Computed values

r2SCAN gives Pt4Cu3 (I4/mmm) a near-Fermi-level density of states (DOS, window half-width ≈ 0.2 eV) of 0.967 states/eV per atom, a Voigt–Reuss–Hill shear modulus of 70.41 GPa, a Hill-averaged Young's modulus of 190.9 GPa, an elastic stiffness coefficient c11 of 353.1 GPa, an elastic stiffness coefficient c12 of 149.5 GPa and an elastic stiffness coefficient c13 of 191.3 GPa.

B3LYP gives rhombohedral ScCuO₂ a calculated Eg (direct) of 4.074 eV, a Voigt–Reuss–Hill shear modulus of 51.60 GPa, a Hill-averaged Young's modulus of 137.8 GPa, an elastic stiffness coefficient c11 of 218.0 GPa, an elastic stiffness coefficient c12 of 67.27 GPa and an elastic stiffness coefficient c13 of 90.56 GPa. Experimentally, it has an optical gap of 3.88 eV (3-layer polytype, powder, UV-vis absorption spectra).

r2SCAN gives VTi₃C₃N (R3m, No. 160) a near-Fermi-level density of states (DOS, window half-width ≈ 0.2 eV) of 0.323 states/eV per atom.

r2SCAN+rVV10 gives Sn₃WS₇Te (Pm, No. 6) a ΔEf of -0.42 eV/atom.

PBEsol+DMFT predicts that ZrPdCoSi₂ (F222, No. 22) has a largest persistent d-electron local moment in the paramagnet of 0.350 μ_B, a maximum instantaneous local moment of a d shell of 1.400 μ_B and a quasiparticle mass renormalization of 1.324.

PBEsol gives Ir₂MgGe₂ (Pmmn, No. 59) (remark: without LO-TO splitting) a highest-frequency Γ mode without LO–TO splitting of 325 cm-1.

HSE06 gives InScGe2O7 (C2/m) (C2 order with 67% unlike pairs) a volume per atom of 12.7 Å³ per atom.

PBEsol predicts that Ca₂Sr₂Sb₂S (I4/mmm, No. 139) (sheared by +2.25% between the [001] and [110] axes) has a hole effective mass mh* harmonically averaged over directions of 0.322 m₀, a strain energy of 0.949 meV atom⁻¹ and a τ of 0.421 GPa.

LDA gives RuHf₆TeSe (P-6, No. 174) (remark: doubtful: it includes the strain energy of another functional's geometry) a ΔEf of -0.59 eV/atom.

PBEsol+D3(BJ) gives C₂H₃AgClN (P2₁/m, No. 11) (external pressure of 4.5 GPa) a calculated band-gap energy of 2.96 eV.

LDA gives Sc4IrCo (P4/mmm) (remark: doubtful) a near-Fermi-level density of states (DOS, window half-width ≈ 0.2 eV) of 0.999 states/eV per atom.

PET-OMat-S+D3(BJ) (machine-learned potential) gives Zn₇MgSe₈ (I-42m, No. 121) a bulk modulus K of 61 GPa.

r2SCAN+SOC gives YC (P6₃/mmc, No. 194) a volume per atom of 16.7 Å³ per atom.

rev-vdW-DF2 predicts that Re₃Se₂Te₄ (P3m1, No. 156) has a volume per atom of 24.7 Å³ per atom.

vdW-DF-cx predicts that NiCo₂Fe (P4/mmm, No. 123) has a near-Fermi-level density of states (DOS, window half-width ≈ 0.2 eV) of 0.968 states/eV per atom, a Fermi velocity averaged over the Fermi surface of 3.146 10⁵ m/s, a spin polarisation of the electronic states near the Fermi level of -49.80 % and a max. atomic spin moment ms of 2.552 μ_B.

r2SCAN gives Ta₂Nb₄As₃Bi₃ (Cm, No. 8) (under biaxial strain of +1.5% in the (100) plane) a volume per atom of 20.5 Å³ per atom.

PBEsol predicts that Ca₂Cs₄Cl₄IBr₃ (Amm2, No. 38) (-0.5% uniaxial deformation along [010]) has an average electron effective mass of 0.36 m₀.

LDA gives Au5InF8 (R-3m) a near-Fermi-level density of states (DOS, window half-width ≈ 0.4 eV) of 0.707 states/eV per atom.

CHGNet 0.3.0 (machine-learned potential) gives NaNCO (R3m, No. 160) (external pressure of 12 GPa) a lowest zone-center optical phonon frequency (negative if imaginary) of 168.3 cm-1.

MACE-MPA-0 (machine-learned potential) gives CdSn3Se4 (R-3m) (R3m order with 25% unlike pairs) a ΔEf of -0.45 eV/atom.

r2SCAN predicts that a sheet of Ge₂SeTe (biaxial in-plane strain ε = +1.5%) (remark: doubtful: it relaxed to a cell whose proportions differ from the given one's by over 8%) has a lowest zone-center optical phonon frequency (negative if imaginary) of 66.60 cm-1.

PBEsol gives MnHfSb2 (P-3m1) a ΔEf of -0.25 eV/atom.

PET-OMat-S (machine-learned potential) predicts that SnFe₂Zr (Fm-3m, No. 225) has a bulk modulus K of 150 GPa.

PBEsol predicts that CrMo₂NbN₂ (P4mm, No. 99) (under biaxial strain of +2% in the (001) plane) has a perpendicular strain ε⊥ along the (001) normal of -1.217 %.